DFT results

CuNa₃O₁₂Ta₄ in P4̄m2 was studied in hybrid DFT (HSE06), where its calculated Eg^dir equals 1.64 eV and its calculated band-gap energy (incl. SOC) equals 1.51 eV. Within hybrid DFT (HSE06), BN in F-43m is found to have a calculated Eg^dir of 10.59 eV. Experimentally, BN (hexagonal (h-BN), P63/mmc) has a smallest direct gap of 6.45 eV (film, doped, 300 K, photocurrent excitation spectroscopy). Within hybrid DFT (HSE06), Ge₂O₇Si₂ in C2/c is found to have a calculated Eg^dir of 5.50 eV and a calculated band-gap energy (incl. SOC) of 5.50 eV. Within hybrid DFT (HSE06), CuNaS₇Si₃ in P3₁ is found to have a calculated Eg^dir of 1.93 eV. Ba₂O₆PbTi in Fm3̄m was studied in hybrid DFT (HSE06), where its calculated Eg^dir equals 3.00 eV and its calculated band-gap energy (incl. SOC) equals 2.97 eV. Within hybrid DFT (HSE06), α-quartz O₂Si in P3₂21 is found to have a calculated Eg^dir of 8.08 eV. When O2Si (P42/mnm) is measured, the optical gap is 8.75 eV (single crystal, 290 K, optical absorption threshold). Ta2N3F in Amm2 was studied in DFT (r2SCAN), where its calculated Eg^dir equals 1.90 eV. MgO₈Si₂V₃ in R3̄m was studied in hybrid DFT (HSE06), where its calculated Eg^dir equals 3.44 eV. Within hybrid DFT (HSE06), Ge₂O₇Tl₂ in Imma is found to have a calculated Eg^dir of 1.14 eV and a calculated band-gap energy (incl. SOC) of 1.14 eV. CsRb2LuNb2O8 in P-3m1 was studied in DFT (r2SCAN), where its calculated Eg^dir equals 5.02 eV. Cd₄F₄Pb₃Te₅ in P4̄m2 was studied in hybrid DFT (HSE06), where its calculated Eg^dir equals 1.95 eV and its calculated band-gap energy (incl. SOC) equals 1.38 eV. Within hybrid DFT (HSE06), ClF₂In₃ in P4/nmm is found to have a calculated Eg^dir of 2.07 eV and a calculated band-gap energy (incl. SOC) of 0.94 eV. Hf₂O₃Zr in P6̄2m was studied in hybrid DFT (HSE06), where its calculated Eg^dir equals 0.64 eV. Within hybrid DFT (HSE06), Bi₂Cd₂O₇ in Fd3̄m is found to have a calculated Eg^dir of 0.44 eV, a calculated band-gap energy (incl. SOC) of 0.42 eV, a density of 8.30 g cm⁻³ and a decomposition energy ΔEd (compound minus competing phases) of 63 meV atom⁻¹. Within hybrid DFT (HSE06), Cd₂F₂Te in P3̄m1 is found to have a calculated Eg^dir of 1.07 eV and a calculated band-gap energy (incl. SOC) of 0.68 eV. ordered Ba₀.₇₅Sr₀.₂₅O in Pm3̄m was studied in DFT (r2SCAN), where its calculated Eg^dir equals 2.51 eV. Within hybrid DFT (HSE06), BiMg9In15Sn7N32 in Cm is found to have a calculated Eg^dir of 1.45 eV and a calculated band-gap energy (incl. SOC) of 1.44 eV. Within DFT (r2SCAN), perovskite CaO₃Sn is found to have a calculated Eg^dir of 3.37 eV. BiInMg₂O₆ in R3 was studied in hybrid DFT (HSE06), where its calculated Eg^dir equals 2.66 eV and its calculated band-gap energy (incl. SOC) equals 2.62 eV. Within hybrid DFT (HSE06), CdOSZn in Pca2₁ is found to have a calculated Eg^dir of 2.41 eV and a calculated band-gap energy (incl. SOC) of 2.10 eV. Within hybrid DFT (HSE06), Tl3Ga5O12 in Pc is found to have a calculated Eg^dir of 2.06 eV and a calculated band-gap energy (incl. SOC) of 2.02 eV. Within HSEsol, Mg4HgAl2Te8 in I-4m2 is found to have a calculated Eg^dir of 1.76 eV, a calculated band-gap energy (incl. SOC) of 1.52 eV, a density of 4.70 g cm⁻³ and a decomposition energy ΔEd (compound minus competing phases) of 33 meV atom⁻¹. Be₂MgN₂ in P3̄m1 was studied in hybrid DFT (HSE06), where its calculated Eg^dir equals 6.61 eV. Within hybrid DFT (HSE06), Cd₉O₂S₇ in P2₁ is found to have a calculated Eg^dir of 1.81 eV and a calculated band-gap energy (incl. SOC) of 1.80 eV. Within DFT (r2SCAN), Cu2Mg7S8 in P-3m1 is found to have a calculated Eg^dir of 2.38 eV. CaCo₂O₄ in P2₁/m was studied in hybrid DFT (HSE06), where its calculated Eg^dir equals 4.15 eV. InGaAl2N4 in Pmn21 was studied in hybrid DFT (HSE06), where its calculated Eg^dir equals 3.37 eV. CaCdHf₂O₆ in Pmc2₁ was studied in hybrid DFT (HSE06), where its calculated Eg^dir equals 4.88 eV and its calculated band-gap energy (incl. SOC) equals 4.83 eV. Within hybrid DFT (HSE06), AlN₁₁Na₄OSi₇ in P3₁ is found to have a calculated Eg^dir of 5.38 eV. Within hybrid DFT (HSE06), In3GaN4 in Pmn21 is found to have a calculated Eg^dir of 1.13 eV and a calculated band-gap energy (incl. SOC) of 1.13 eV. olivine-type Al₂BeO₄ was studied in hybrid DFT (HSE06), where its calculated Eg^dir equals 8.33 eV. In the lab, it shows a band gap of 9.0 eV (single crystal, 300 K, estimate from VUV reflection and luminescence excitation spectra). CsK2NaGe9 in I4mm was studied in DFT (r2SCAN), where its calculated Eg^dir equals 1.32 eV.